Calculated properties

| compound | symmetry | system | functional | remark | result | experiment |
|---|---|---|---|---|---|---|
| cubic LiCaF3 | No. 221 | - | PET-MAD-S 1.6 (machine-learned potential) | - | formation energy from the elements -3.69 eV atom⁻¹ | - |
| rock-salt magnesia | - | under biaxial strain of +2% in the (111) plane | GW (G0W0 from PBE) | - | calculated band gap 6.64 eV | unstrained MgO (rock-salt, Fm-3m): band gap = 7.8 eV (approximate) |
| HAlO2 | Pmn21 | - | DFT-PBEsol | - | direction-averaged hole mass m_h (harmonic mean) 1.136 m_0; G_H 152.2 GPa; Hill Young's modulus E_H 355.9 GPa; Voigt-Reuss-Hill Poisson ratio ν_VRH 0.169; longitudinal sound speed in the polycrystalline material 10.34 km/s | shear modulus = 145.2 GPa (single crystal, Brillouin scattering), longitudinal speed of sound = 10.04 km/s (single crystal, 295 K, Brillouin scattering) |
| tetragonal TaAl | No. 123 | - | DFT-PBEsol | - | density ρ 10.55 g cm⁻³; average nearest-neighbor distance 2.806 Å; a-axis length 2.806 Å; lattice constant c 4.158 Å; ⟨d_NN⟩ (Ta site, 12-fold coordination) 2.851 Å | - |
| tetragonal Mo3Al5 | No. 123 | - | DFT (LDA) | - | density of states within about 0.2 eV of the Fermi energy 0.679 states/eV per atom | - |
| cubic aluminum arsenide | - | -1.2% strain applied along the [110] axis | DFT-r2SCAN | - | calculated direct gap E_g,dir 2.609 eV | unstrained AlAs (zincblende, F-43m): smallest direct gap = 3.03 eV (300 K, excitonic gap, photoluminescence) |
| tetragonal TaRuNiAl | No. 99 | - | DFT-r2SCAN | - | elastic constant C13 198.8 GPa; elastic constant C33 258.0 GPa; elastic constant C44 84.98 GPa; Voigt-Reuss-Hill Poisson ratio ν_VRH 0.362; longitudinal sound speed in the polycrystalline material 5.150 km/s; transverse sound velocity v_t of the polycrystalline aggregate 2.395 km/s | - |
| MgAgAs-type hafnium nickel tin | - | - | DFT-HSE06 | - | calculated direct gap E_g,dir 1.462 eV | - |
| tetragonal MgHgS2 | No. 115 | - | RPBE+SOC | doubtful: it includes the strain energy of another functional's geometry | formation energy from the elements -0.65 eV atom⁻¹ | - |
| zinc-blende aluminium phosphide | - | - | DFT-PBEsol | - | average lattice thermal conductivity at 300 K 86.25 W/(m K); mean phonon thermal conductivity κ_ph at 300 K, excluding phonon-isotope scattering 86.25 W/(m K) | thermal conductivity = 0.9 W/(cm K) (zincblende) |
| rock-salt yttrium arsenide | - | under biaxial strain of -4.5% in the (001) plane | DFT-r2SCAN | - | E_strain 76.39 meV per atom; average in-plane stress (tensile positive) -12.37 GPa | - |
| tetragonal Cd2SSe | No. 115 | under biaxial strain of -1.6% in the (001) plane | MACE-MPA-0 (machine-learned potential) | - | average volume per atom 27.9 A^3/atom | - |